According to r2SCAN+U, monoclinic CrFeBa₂O₅ [Cm] has a largest local moment of 3.65 Bohr magnetons, a spontaneous magnetization of 0.00 T and an energy of the lowest non-ferromagnetic order relative to the ferromagnetic state of -121 meV per magnetic atom.
At the r2SCAN meta-GGA level, cubic CoGe₇ [P-43m] shows a largest local moment of 1.43 Bohr magnetons, a spontaneous magnetization of 0.00 T, a Fermi-level spin polarization magnitude of 0.00 % and an energy of the lowest non-ferromagnetic order relative to the ferromagnetic state of -5 meV per magnetic atom.
According to r2SCAN meta-GGA, Cr6B [R-3m] has a largest local moment of 2.14 Bohr magnetons, a spontaneous magnetization of 0.00 T and a Fermi-level spin polarization magnitude of 0.00 %.
At the r2SCAN meta-GGA level, Y4Co3Ni [Cc] (remark: the magnetic order is undecided) shows a largest local moment of 1.46 Bohr magnetons, a spontaneous magnetization of 0.06 T, a Fermi-level spin polarization magnitude of 7 % and an energy of the lowest non-ferromagnetic order relative to the ferromagnetic state of -38 meV per magnetic atom.
According to r2SCAN meta-GGA, rhombohedral Tc₂NdRbO₆ [R3] (remark: 4f moments left out) has a largest local moment of 1.48 Bohr magnetons, a spontaneous magnetization of 0.00 T and an energy of the lowest non-ferromagnetic order relative to the ferromagnetic state of -314.1 meV per magnetic atom.
According to r2SCAN meta-GGA, orthorhombic AlTiSc₂ [Cmcm] (remark: the magnetic order is undecided) has a largest local moment of 1.08 Bohr magnetons, a spontaneous magnetization of 0.00 T and a Fermi-level spin polarization magnitude of 0.00 %.
At the r2SCAN meta-GGA level, Ca2Gd2O5 [Cmcm] shows a largest local moment of 6.85 Bohr magnetons, a spontaneous magnetization of 0.00 T and an energy of the lowest non-ferromagnetic order relative to the ferromagnetic state of -2 meV per magnetic atom.
According to r2SCAN meta-GGA, orthorhombic Ti₅Si₂O [Pnma] (remark: the magnetic order is undecided) has a largest local moment of 0.54 Bohr magnetons, a spontaneous magnetization of 0.00 T, a Fermi-level spin polarization magnitude of 0.00 % and an energy of the lowest non-ferromagnetic order relative to the ferromagnetic state of -3 meV per magnetic atom.
According to r2SCAN meta-GGA, monoclinic Zn₅La₄P [P2/m] (remark: the magnetic order is undecided) has a largest local moment of 0.11 Bohr magnetons, a spontaneous magnetization of 0.04 T and a Fermi-level spin polarization magnitude of 3 %.
According to r2SCAN+rVV10, monoclinic TiNiTe₄ [P2/m] has a largest local moment of 0.74 Bohr magnetons, a spontaneous magnetization of 0.00 T, a Fermi-level spin polarization magnitude of 0.00 % and an energy of the lowest non-ferromagnetic order relative to the ferromagnetic state of -26 meV per magnetic atom.
At the r2SCAN+U level, monoclinic Hf₂NiO₅ [P2₁/c] shows a largest local moment of 1.63 Bohr magnetons, a spontaneous magnetization of 0.00 T and an energy of the lowest non-ferromagnetic order relative to the ferromagnetic state of -64 meV per magnetic atom.
According to r2SCAN+U, trigonal Tc₆Mo₄O₂₇ [P-3m1] has a largest local moment of 0.53 Bohr magnetons, a spontaneous magnetization of 0.05 T, a Fermi-level spin polarization magnitude of 4 % and an energy of the lowest non-ferromagnetic order relative to the ferromagnetic state of -19 meV per magnetic atom.
At the r2SCAN+rVV10 level, BiCr2I3 [C2/m] shows a largest local moment of 3.72 Bohr magnetons, a spontaneous magnetization of 0.00 T, a Fermi-level spin polarization magnitude of 0.00 % and an energy of the lowest non-ferromagnetic order relative to the ferromagnetic state of -12.3 meV per magnetic atom.
According to r2SCAN meta-GGA, hexagonal MoLuO₃ [P6₃22] has a largest local moment of 1.36 Bohr magnetons, a spontaneous magnetization of 0.00 T and an energy of the lowest non-ferromagnetic order relative to the ferromagnetic state of -73 meV per magnetic atom.
According to r2SCAN+U, Co2As2O5 [P-1] (remark: the magnetic order is undecided) has a largest local moment of 2.60 Bohr magnetons, a spontaneous magnetization of 0.29 T and an energy of the lowest non-ferromagnetic order relative to the ferromagnetic state of -3 meV per magnetic atom.
According to r2SCAN+rVV10, triclinic WBaC₂ [P1] (remark: the magnetic order is undecided) has a largest local moment of 0.12 Bohr magnetons, a spontaneous magnetization of 0.00 T and a Fermi-level spin polarization magnitude of 12 %.
According to r2SCAN meta-GGA, tetragonal CrZrMg₂ [P4/nmm] has a largest local moment of 2.76 Bohr magnetons, a spontaneous magnetization of 0.00 T and a Fermi-level spin polarization magnitude of 0.00 %.
According to r2SCAN+U, LuTiO3 [Pnma] has a largest local moment of 0.68 Bohr magnetons, a spontaneous magnetization of 0.21 T and an energy of the lowest non-ferromagnetic order relative to the ferromagnetic state of 4 meV per magnetic atom.
According to r2SCAN+U, orthorhombic RhCrNiO₄ [Imma] has a largest local moment of 2.43 Bohr magnetons, a spontaneous magnetization of 0.16 T and an energy of the lowest non-ferromagnetic order relative to the ferromagnetic state of -35 meV per magnetic atom.
According to r2SCAN+U, NiZr2O5 [P21/c] has a largest local moment of 1.64 Bohr magnetons, a spontaneous magnetization of 0.00 T and an energy of the lowest non-ferromagnetic order relative to the ferromagnetic state of -62 meV per magnetic atom.
According to r2SCAN meta-GGA, rhombohedral NiCo [R-3m] has a largest local moment of 1.95 Bohr magnetons, a spontaneous magnetization of 1.40 T, a Fermi-level spin polarization magnitude of 75 % and an energy of the lowest non-ferromagnetic order relative to the ferromagnetic state of 14 meV per magnetic atom. In the lab, Co0.5Ni0.5 (alloy, Fm-3m) shows a saturation moment per atom of 1.14 μB. In the lab, NiCo (Fm-3m) shows an ordered moment of 1.8 μB (for Co, neutron diffraction).
At the r2SCAN meta-GGA level, rhombohedral FeMnO₃ [R3] shows a largest local moment of 3.71 Bohr magnetons, a spontaneous magnetization of 0.35 T, a Fermi-level spin polarization magnitude of 100 % and an energy of the lowest non-ferromagnetic order relative to the ferromagnetic state of -204 meV per magnetic atom.
At the r2SCAN meta-GGA level, Cr5Te8 [P-3m1] shows a largest local moment of 3.35 Bohr magnetons, a spontaneous magnetization of 0.50 T, a Fermi-level spin polarization magnitude of 53 % and an energy of the lowest non-ferromagnetic order relative to the ferromagnetic state of 11 meV per magnetic atom. In experiments on CrTe1.6 (alloy, C2/m), the saturation moment per atom is 0.9231 μB (saturation magnetization).
At the DFT (PBEsol) level, hexagonal MnNbSi [P-62m] shows a largest local moment of 1.47 Bohr magnetons, a spontaneous magnetization of 0.00 T, a Fermi-level spin polarization magnitude of 0.00 % and an energy of the lowest non-ferromagnetic order relative to the ferromagnetic state of -55 meV per magnetic atom.